First-principles data

Compound & Symmetry & Method & Remark & Formation energy [eV/atom] & observed \\
\hline
B2 thallium bromide & - & r2SCAN, corrected for spin-orbit coupling & - & -0.9 & formation enthalpy -173.2 kJ/mol (298.15 K) \\
m-lanthanum vanadate & - & r2SCAN+D3 & - & -3.3 & - \\
hexagonal chromium monohydride & #194 & LDA & - & -0.2 & formation enthalpy -6 kJ/mol (298 to 423 K) \\
beta-gallium(II) sulfide & #194 & HSE06 & - & -0.8 & formation enthalpy -50 kcal/mol (298 K) \\
cerium ruthenium phosphide CeRu4P12 & #204 & HSEsol & - & -0.9 & - \\
molybdenum sesquisulfide (Mo$_2$S$_3$) & #11 & RPBE & - & -0.6 & formation enthalpy -407.1 kJ/mol \\
sulvanite copper niobium sulfide & - & vdW-DF2 & - & -0.7 & - \\
Eu2O2(SO4) & C2/c & LDA & - & -2.8 & - \\
LuNiC2 & Amm2 & vdW-DF-cx & - & -0.4 & - \\
witherite (barium carbonate) & - & revTPSS & - & -2.3 & formation enthalpy -1219 kJ/mol (witherite, 298 K) \\
EuIn$_2$As$_2$ & #194 & LAK & - & -0.8 & - \\
Ba$_2$BiInSe$_5$ & #36 & r2SCANh & - & -1.5 & - \\
potassium hydroxide (KOH) & #14 & r²SCAN & - & -1.4 & KOH (P21/m): formation enthalpy -424.7 kJ/mol (298 K) \\
B2 ScPt & Pm-3m & r2SCANh & - & -1.4 & formation enthalpy -209.6 kJ/mol, or -1.086 eV/atom \\
B20 cobalt monosilicide & - & B3LYP & - & -0.1 & formation enthalpy -95 kJ/mol (give or take 0.021, at 298 K, by Knudsen effusion mass spectrometry) \\
PdTe2 & P-3m1 & r2SCAN+D4 & - & -0.4 & formation enthalpy -75.75 kJ/mol (298.15 K, solution calorimetry) \\
α-tantalum hemicarbide & #164 & r2SCANh & - & -0.7 & formation enthalpy -208.4 kJ/mol (298.15 K) \\
Cs$_3$Cu$_2$I$_5$ & #62 & BLYP & it relaxed far from the starting structure & -1.1 & - \\
ZnSeO3 & Pbca & revPBE & it relaxed far from the starting structure & -1.0 & ZnSeO3 (phase not stated): formation enthalpy -155.9 kcal/mol (298 K) \\
Cs3Nb2AsSe11 & Cc & RPBE & - & -0.7 & - \\
AgIO3 & Pca21 & PBE+D3 & - & -0.3 & formation enthalpy -171.1 kJ/mol (298 K) \\
phosphorus pentaselenide (P$_2$Se$_5$) & #14 & optB88-vdW & - & 0.0 & - \\
schreibersite (triiron phosphide) & - & BEEF-vdW & - & -0.3 & formation enthalpy -39 kcal/mol (298 K) \\
thallium(I) telluride (Tl$_2$Te) & #15 & vdW-DF-cx & - & -0.3 & formation enthalpy -80.3 kJ/mol (298 K) \\